We ran DFT (PBE) on orthorhombic Pt$_{2}$Ge (Pnma) (remark: doubtful) and found that its formation energy is -0.34 eV/atom.
We ran DFT (PBE) on monoclinic ordered Hf$_{0.25}$Ti$_{0.75}$Si$_{0.5}$Ge$_{0.5}$ (Pm) (uniaxial strain ∥ [100]: -1.2%) and found that its lattice constant a is 5.084 Å, its lattice constant b is 3.746 Å, its lattice constant c is 6.749 Å, its density is 6.764 g/cm³, its mean distance to the nearest neighbour is 2.552 Å and its shortest distance from Ti to its first shell of neighbours is 2.563 Å.
When chalcopyrite beryllium silicon nitride (I$\bar{4}$2d) is calculated with DFT (LDA), the mean electron effective mass is 0.35 m_e.
When Pb2ZrSnO6 (Fm-3m) (at 5 GPa) is calculated with DFT (PBEsol), the volume is 13.4 Å³/atom.
When Zn2SnSiO6 (R3) is calculated with DFT (PBE), the hole mass (harmonic mean over directions) is 2.151 m_e.
When SrCaPbTiO6 (I-4) (-1.5% biaxial strain in the (001) plane) is calculated with DFT (PBEsol), the volume is 12.5 Å³/atom.
When cubic Ti$_{4}$C$_{3}$N (Pm$\bar{3}$m) (+0.8% (001) biaxial strain) is calculated with GFN1-xTB (tight binding), the volume is 9.8 Å³/atom.
We ran DFT (PBEsol) on α-cobalt metal (P6$_{3}$/mmc) and found that its longitudinal speed of sound in a polycrystal is 6.538 km/s, its transverse speed of sound in a polycrystal is 3.573 km/s and its elastic Debye temperature is 544.7 K. In the lab, it shows a longitudinal speed of sound of 5.73 km/s (polycrystal), a transverse speed of sound of 3000 m/s and a Debye temperature of 445 K (low-temperature value).
When rhombohedral ordered Cd$_{0.2}$Zn$_{0.8}$S$_{0.2}$Se$_{0.8}$ (R3m) (uniaxial strain ∥ [0001]: -0.75%) is calculated with PET-OMAD-S (machine-learned potential), the energy relative to the unstrained cell is 0.385 meV/atom and the uniaxial stress, positive in tension is -0.715 GPa.
When a nanosheet of TaSnTiS$_{6}$ is calculated with SCAN (remark: doubtful: it includes the strain energy of another functional's geometry), the formation energy is -1.00 eV/atom.
We ran PBE+U on β-Mn2V2O7 (C2/m) (+1% biaxial strain in the (100) plane) and found that its volume is 13.4 Å³/atom. In experiments on unstrained Mn2V2O7 (C2/m), the volume is 12.85 Å³/atom (diffraction).
When rhombohedral octalithium plumbate (R$\bar{3}$) (P = 2.5 GPa) is calculated with DFT (PBEsol), the volume is 9.0 Å³/atom. As measured, Li8PbO6 (R-3) at ambient pressure has a volume of 9.24 Å³/atom (diffraction).